At the LDA level, Be2CuGaSe4 [I-42m] shows a mean electron mass of 0.15 m_e.

According to HSE06, Ca2H3Br [P-3m1] has a lowest optical phonon at the zone centre (negative if imaginary) of 96.83 cm⁻¹.

At the r2SCAN level, AlB2-type TaB2 (-1.2% biaxial strain in the (10-10) plane) shows a volume of 9.0 Å³/atom. Experimentally, unstrained TaB2 (P6/mmm) has a volume of 8.81 Å³/atom (diffraction).

At the HSE06 level, Ca2Al4SeS7 [Pm] shows a computed band gap of 4.66 eV.

According to SOGGA, Sc2PbTiO6 [R3] has a hole mass (harmonic mean over directions) of 6.158 m_e.

At the BEEF-vdW level, HfPdCuSn2 [I-4m2] shows a volume of 20.0 Å³/atom.

According to PBEsol, In3Ga2P3As2 [Imm2] has an energy of formation of -0.24 eV/atom.

According to TM, LaEuPo2 [P4/mmm] (+0.75% shear strain between [001] and [100]) has a computed band gap of 0.00 eV.

At the PET-OMat-S (machine-learned potential) level, ordered MnIn0.5Ga0.5 [P4/mmm] (remark: without LO-TO splitting) shows a top optical phonon of 227 cm-1.

At the SCAN level, MgCu3B [Amm2] (remark: doubtful: it includes the strain energy of another functional's geometry) shows an energy of formation of 0.18 eV/atom.

At the WC level, CrTiCoSi [F-43m] (on the lattice of CrMnCoSi) shows a computed band gap of 0.00 eV.

At the r2SCAN+D3(BJ) level, Mo3SSe4Te [Cm] (-2.4% biaxial strain in the (100) plane) shows a lattice constant a of 13.35 Å, a lattice constant b of 3.240 Å, a lattice constant c of 9.891 Å, a density of 6.907 g/cm³, a mean distance to the nearest neighbour of 2.494 Å and a shortest distance from Se to its first shell of neighbours of 2.509 Å.

At the PBEsol+DMFT level, ZrMoN2 [Pmmn] shows a largest lasting moment of a d shell in the paramagnet of 0.322 μB, a largest instantaneous moment of a d shell of 1.698 μB and a mass enhancement of the quasiparticles of 1.276.

According to evGW0@r2SCAN, AgGaSTe [I2_12_12_1] (on the lattice of AgInSTe) has a computed smallest direct gap of 1.172 eV.

At the MACE-MPA-0+D3(BJ) (machine-learned potential) level, Ba3Sr3S2Se4 [C2] shows an energy of formation of -2.15 eV/atom.

According to GAM, YGaAl2N4 [Pmm2] (on the lattice of ScGaAl2N4) (remark: without LO-TO splitting) has a top optical phonon of 710 cm-1.

At the LDA level, Y2C3N6 [C2/m] (remark: doubtful) shows a hole mass (harmonic mean over directions) of 1.407 m_e.

At the r2SCAN level, Cd4SnSe2Te3 [R3m] shows a volume of 26.6 Å³/atom.

At the HSE06 level, Hf3Ni2Cu [P4/mmm] shows a computed band gap of 0.00 eV.

According to PBEsol, PdCu4Sb [F-43m] has a volume of 13.6 Å³/atom.

According to MACE-MPA-0+D3(BJ) (machine-learned potential), HgTeSeS [C2/m] (remark: doubtful: it relaxed to a cell whose proportions differ from the given one's by over 8%) has a shear modulus (Hill average) of 13.13 GPa, a Young's modulus (Hill average) of 35.18 GPa, a highest zone-centre vibration of the computed cell of 295.8 cm⁻¹ and a Poisson's ratio (Hill average) of 0.340.

At the revTPSS level, Fe2CoPb [F-43m] shows a volume of 13.5 Å³/atom.

At the r2SCAN level, In2AgZn [Pm] shows a density of states within about 0.2 eV of the Fermi level of 0.304 states/eV per atom, a shear modulus (Hill average) of 17.10 GPa, a Young's modulus (Hill average) of 46.64 GPa, a Drude plasma energy (mean over directions) of 8.305 eV, a resistivity times mean free path, ρλ (mean over directions) of 9.780 10⁻¹⁶ Ω m² and a Poisson's ratio (Hill average) of 0.364.

At the r2SCAN level, TaIrRuAl [R3m] shows an energy of formation of -0.72 eV/atom.